SnSi11 (No. 21), under 12 GPa by WC -> computed band gap 0.00 eV
Li8BaSrB4O12 (No. 65) by PBEsol (remark: doubtful: it includes the strain energy of another functional's geometry) -> formation energy -2.43 eV per atom
hexagonal ZnSe by PBE+D3(BJ) (remark: doubtful: it includes the strain energy of another functional's geometry) -> formation energy -0.66 eV per atom [experiment: ZnSe (F-43m): formation enthalpy -163 kJ/mol]
ordered Ti0.5Hf0.5O2 (No. 65) by HSE06 -> computed band gap 3.72 eV [experiment: Ti0.5Hf0.5O2 (orthorhombic, Pbcn): optical gap 3.42 eV (film, annealed, indirect allowed transition, XPS Hf:Ti 0.38:0.62, optical absorption)]
C36 NbCo2 (No. 194), under 20 GPa by r²SCAN -> volume 11.6 Å³ per atom [experiment: NbCo2 (Fd-3m) at ambient pressure: volume 12.95 Å³/atom (diffraction)]
Na2ScBiSb (P4/nmm) by PBEsol -> volume 30.2 Å³ per atom
ZrNiAl (P-62m), +1% biaxial strain in the (11-20) plane by PBEsol -> density of states within about 0.2 eV of the Fermi level 0.552 states/eV per atom
V3MoO6 (No. 146), fixed Nb3MoO6 cell by SCAN (remark: doubtful) -> net magnetic moment 0.30 μB per atom
HfTa2C3 (Immm) by PBEsol -> lattice constant a 3.177 Å, lattice constant b 4.487 Å, lattice constant c 9.526 Å, density 14.10 g/cm³, mean distance to the nearest neighbour 2.236 Å, shortest distance from Ta to its first shell of neighbours 2.234 Å
Se (No. 152), +2% biaxial strain parallel to (0001) by HSE06 -> computed smallest direct gap 1.427 eV [experiment: unstrained Se (P3221): smallest direct gap 1.95 eV (at an unstated temperature)]
α-WSnO4, -1.2% biaxial strain parallel to (010) by r²SCAN -> longest distance from Sn to its first shell of neighbours 2.362 Å, strain normal to the (010) plane 0.656 %
GaAl3Sb2As2 (No. 160) by PBEsol -> elastic constant C44 29.08 GPa, Poisson's ratio (Hill average) 0.273, Vickers hardness (empirical estimate) 4.798 GPa, longitudinal speed of sound in a polycrystal 4.843 km/s, transverse speed of sound in a polycrystal 2.707 km/s, elastic Debye temperature 302.7 K
TaVO5 (No. 6), fixed TaNbO5 cell by PBE -> computed smallest direct gap 0.956 eV
TiSTe, 2D slab, in-plane uniaxial ε = +1.5%, ⊥ shortest lattice translation, other dimensions kept constant by PBEsol -> mean distance to the nearest neighbour 2.519 Å, height between the outermost atoms 3.753 Å, shortest distance from Ti to its first shell of neighbours 2.405 Å, longest distance from Ti to its first shell of neighbours 2.417 Å
BaLaNi2O6 (No. 123) by r²SCAN -> formation energy -2.10 eV per atom
GeSc2Te4 (No. 166) by rVV10 -> shear modulus (Hill average) 19.36 GPa, Young's modulus (Hill average) 48.80 GPa, elastic constant C11 71.84 GPa, elastic constant C12 19.92 GPa, elastic constant C13 18.61 GPa
Pb2ZrSnO6 (No. 38), -2% biaxial strain parallel to (001) by PBEsol (remark: doubtful) -> energy relative to the unstrained cell 8.434 meV/atom
ordered W0.5Mo0.5N (No. 164), -2% biaxial strain parallel to (11-20) by PBEsol -> lattice constant a 2.799 Å, lattice constant c 5.575 Å, density 13.27 g/cm³, mean distance to the nearest neighbour 2.141 Å, shortest distance from W to its first shell of neighbours 2.140 Å, longest distance from W to its first shell of neighbours 2.146 Å
SrPbNb2O6 (No. 123) by SevenNet-l3i5 (machine-learned potential) -> volume 13.8 Å³ per atom
Pb2LaIrO6 (No. 148) by TPSS (remark: doubtful: it includes the strain energy of another functional's geometry) -> formation energy -1.54 eV per atom
AgIn (No. 187), +0.75% [11-20] uniaxial strain by r²SCAN -> lowest optical phonon at the zone centre (negative if imaginary) 68.70 cm⁻¹
Pb2ZrTiO6 (No. 99) by PBEsol -> static dielectric constant 131.2 [experiment: PbZr0.5Ti0.5O3 (tetragonal perovskite, mainly c-axis oriented, slight rhombohedral content, P4mm): static permittivity 250 (film, along c, 300 K, LCR meter)]
Bi2Sb2P3Br3 (No. 8) by r²SCAN (remark: doubtful: it includes the strain energy of another functional's geometry) -> formation energy 0.00 eV per atom
ZnSnCSe (No. 24) by PBEsol+U -> volume 18.8 Å³ per atom